First-principles data

rhombohedral Y4HfGe3O14 (space group R-3m); r2SCAN meta-GGA; calculated smallest direct gap: 4.388 eV
Pt3Rh2CuAl6 (space group Cmmm); DFT-LDA; DOS near EF (about ±0.4 eV): 0.314 states/eV per atom
B19 TiPt, under uniaxial strain of +1.5% in the [010] direction; r2SCAN meta-GGA; reflectivity at 589 nm: 48.06 %; refractive index at 589 nm: 3.186; imaginary refractive index (589 nm): 2.648; refractive index at 193 nm: 1.617; imaginary refractive index (193 nm): 2.402
Y4SnSbS2 (space group P2/m); DFT (PBEsol); enthalpy of formation: -1.52 eV per atom
hexagonal Lu3O (space group P6_3/mcm), (10-10)-plane biaxial strain: -0.8%; HSE06 hybrid DFT; DOS near EF (about ±0.2 eV): 0.644 states/eV per atom; E(ε) − E(0): 1.207 meV atom⁻¹; mean biaxial stress (tension positive): -1.106 GPa
hexagonal Cu6Ga2BiSb (space group P-6m2); PET-OMAD-S (machine-learned potential); C11: 108.4 GPa; C12: 118.0 GPa; C13: 57.02 GPa; C33: 142.8 GPa; C44: 2.33 GPa
tetragonal CS2 (space group P4_2/mnm), under an applied pressure of 2 GPa; r2SCAN0; calculated Eg: 4.25 eV
hexagonal Ag2UF6 (space group P-62m); SevenNet-0 (machine-learned potential); incompressibility: 61 GPa
rhombohedral Fe4ZnGa3 (space group R-3m); r2SCAN meta-GGA; enthalpy of formation: 0.09 eV per atom
rhombohedral RuPdGe2Si2 (space group R-3m), fixed RuNiGe2Si2 cell; WC; DOS near EF (about ±0.2 eV): 0.375 states/eV per atom
orthorhombic Au3NbS2Se2 (space group Cmm2); RS-DDH; calculated smallest direct gap: 1.912 eV
hexagonal TaNi7 (space group P-6m2); MACE-MPA-0 (machine-learned potential); Voigt–Reuss–Hill shear modulus: 74.24 GPa; Young's modulus (Voigt–Reuss–Hill average): 198.7 GPa; C11: 313.6 GPa; C12: 176.6 GPa; C13: 126.4 GPa; C33: 352.6 GPa
Pb2ZnGe2O7 (space group P-421m), on the lattice of Ca2ZnGe2O7; HSE06 hybrid DFT; calculated smallest direct gap: 3.219 eV
orthorhombic PbFBr (space group Cmcm), starting from the Cmcm structure; rVV10; average volume per atom: 27.2 Å^3/atom; vs measured: PbFBr (P4/nmm): volume = 22.10 Å³/atom (diffraction)
hexagonal Hf4GaGeC2 (space group P-6m2); DFT (PBEsol); enthalpy of formation: -0.85 eV per atom
rhombohedral Sc6WO12 (space group R-3); DFT (PBEsol) (remark: doubtful); electron band mass: 4.04 m0
orthorhombic Co6Pt2FeNi (space group Amm2); EAM (force field); Voigt–Reuss–Hill shear modulus: 53.91 GPa; Young's modulus (Voigt–Reuss–Hill average): 147.9 GPa; Voigt-Reuss-Hill Poisson ratio ν_VRH: 0.372; polycrystalline P-wave velocity: 4.658 km s⁻¹; vt (polycrystal): 2.106 km s⁻¹; Debye temperature derived from elastic moduli: 311.2 K
orthorhombic NiPt2Cu3 (space group Pmmm); OFR2; net magnetization: 0.19 Bohr magnetons per atom
tetragonal SnO, under uniaxial strain of -1.2% in the [110] direction; DFT-LDA; DOS near EF (about ±0.2 eV): 0.049 states/eV per atom; E(ε) − E(0): 1.523 meV atom⁻¹; axial stress under uniaxial loading (tensile positive): -2.357 GPa
cubic V2MoFe (space group Fm-3m); r2SCAN+rVV10 (remark: doubtful); ⟨vF⟩: 2.688 10⁵ m/s
hexagonal Ba2SrI6 (space group P-62m), under uniaxial strain of +0.8% in the [11-20] direction; HSE06 hybrid DFT; average volume per atom: 40.8 Å^3/atom
RbAlS2 (space group C2/c); PET-OMat-S+D3(BJ) (machine-learned potential); incompressibility: 20 GPa
trigonal HfSn2PtS8 (space group P3m1), (0001)-plane biaxial strain: +3.6%; r2SCAN+rVV10; average volume per atom: 22.8 Å^3/atom
tetragonal TaMnIr2 (space group P4/mmm), ↑↑ spin arrangement; r2SCAN meta-GGA (remark: doubtful); net magnetization: 0.75 Bohr magnetons per atom
rhombohedral B7N5P2 (space group R3m), +1.5% biaxial strain parallel to (11-20), zero out-of-plane strain; BEEF-vdW; DOS near EF (about ±0.4 eV): 0.050 states/eV per atom
rhombohedral H4MnP3NS6 (space group R3); HSE06 hybrid DFT; crystal density: 2.188 g/cm3; mean nearest-neighbour (NN) spacing: 1.767 angstrom; a: 9.073 angstrom; lattice parameter c: 11.44 angstrom; mean P-site bond distance (CN = 3): 2.134 angstrom
monoclinic Sc4PSeS2 (space group P2/m), (100)-plane biaxial strain: +2%; DFT (PBEsol); DOS near EF (about ±0.2 eV): 0.436 states/eV per atom; E(ε) − E(0): 6.760 meV atom⁻¹; mean biaxial stress (tension positive): 3.075 GPa
monoclinic MgCdZn4Te6 (space group Cm); vdW-DF-C09; harmonic average of the effective mass of holes over crystal directions: 0.256 m0
Fe7Ir (space group I4/mmm); DFT (PBEsol); average volume per atom: 11.5 Å^3/atom
Ba2TiSnO6 (space group Pmm2); MACE-MPA-0+D3(BJ) (machine-learned potential); enthalpy of formation: -2.88 eV per atom
monoclinic Y3LuC3 (space group Cc); r2SCAN meta-GGA; average volume per atom: 17.0 Å^3/atom
Ba2TiO3H (space group Immm); SevenNet-l3i5 (machine-learned potential); Voigt–Reuss–Hill shear modulus: 39.58 GPa; Young's modulus (Voigt–Reuss–Hill average): 102.6 GPa; highest Γ-point phonon frequency of the simulation cell: 1123 1/cm; Voigt-Reuss-Hill Poisson ratio ν_VRH: 0.297; polycrystalline P-wave velocity: 4.969 km s⁻¹; vt (polycrystal): 2.671 km s⁻¹